Calculated properties

Crystal & Space group & Theory & Remark & Result & measured \\
\hline
AlIn2Cu3 & P6/mmm & DFT (PBEsol) & - & volume 17.1 Å³/atom & - \\
scheelite-type HfSiO4 & I41/a & DFT (r2SCAN) & without LO-TO splitting & ω_max(Γ) 900 cm⁻¹ & HfSiO4 (I41/amd): highest zone-centre phonon = 1022 cm⁻¹ (powder, Raman spectroscopy) \\